Task: estimate the PBE result for TaNbC (space group #156) (+1.5% [0001] uniaxial strain).
Answer: mean transverse strain -0.320 %

As measured, Nb (Im-3m) has a bulk modulus of 171 GPa (isothermal, K' fixed at ultrasonic value, high-pressure X-ray diffraction).
Q: What does PBE give for columbium (space group #229)?
A: The bulk modulus is 172 GPa.

Q: What does PBE give for scandium oxysulphide (space group #139)?
A: The density is 3.592 g/cm³, the mean distance to the nearest neighbour is 2.267 Å, the lattice constant a is 3.571 Å, the lattice constant c is 11.16 Å and the mean distance from the S site to its 22 nearest neighbours is 3.320 Å.

Q: What does PBE give for ZrRu3C (space group #221) (strained +1.5% in shear between [001] and [110])?
A: The density of states within about 0.2 eV of the Fermi level is 0.311 states/eV per atom, the energy relative to the unstrained cell is 1.329 meV/atom and the shear stress is 2.093 GPa.

Task: estimate the rev-vdW-DF2 result for Ge4S2SeTe (space group #6) (+2% biaxial strain parallel to (001)).
Answer: electron effective mass 0.18 m_e

In experiments on unstrained GeSe (Pnma), the smallest direct gap is 1.15 eV (single crystal, room-temperature absorption).
Q: What does GW (G₀W₀@PBE) give for alpha-germanium(II) selenide (space group #62) (uniaxial ε_[001] = +1.5%, ε⊥ = 0)?
A: The calculated smallest direct gap is 1.245 eV.

Q: What does HSE06 give for Hf2ZrSe6 (space group #162)?
A: The calculated smallest direct gap is 1.931 eV.

Task: estimate the BLYP result for LiIrGa2 (space group Fm-3m) (-3% biaxial strain in the (001) plane) (remark: doubtful).
Answer: energy relative to the unstrained cell 4.142 meV/atom

Q: What does r²SCAN give for a sheet of Hf2ZrS4Se2 (+0.8% uniaxial strain along a shortest lattice vector)?
A: The energy relative to the unstrained cell is 0.571 meV/atom and the uniaxial stress, positive in tension is 0.629 N/m.

Task: estimate the LDA result for Cu2InAlO4 (space group #164) (+0.8% biaxial strain parallel to (0001)).
Answer: calculated smallest direct gap 1.296 eV

In the lab, Si3N4 (P31c) shows a volume of 10.49 Å³/atom (diffraction).
Q: What does PBEsol give for α-Si3N4 (space group P31c)?
A: The volume is 10.5 Å³/atom.

Q: What does r²SCAN give for Ga3BIn (space group #221)?
A: The bulk modulus is 62 GPa.

Q: What does SevenNet-0 (machine-learned potential) give for MoSi (space group #198) (ε_biax = +2.4% in the (110) plane, all other strains zero)?
A: The energy relative to the unstrained cell is 23.20 meV/atom and the mean in-plane stress, positive in tension is 9.825 GPa.

Task: estimate the PET-OMat-S (machine-learned potential) result for Ca2FeTaO6 (space group #87) (remark: not the ground state).
Answer: lowest optical phonon at the zone centre (negative if imaginary) -124.2 cm⁻¹

As measured, ZrO2 (P42/nmc) has a volume of 11.13 Å³/atom (diffraction).
Q: What does BLYP give for tetragonal zirconium oxide?
A: The volume is 12.1 Å³/atom.

Task: estimate the PBEsol result for SnSi2Ge3 (space group #156) (+1% [0001] uniaxial strain).
Answer: volume 23.8 Å³/atom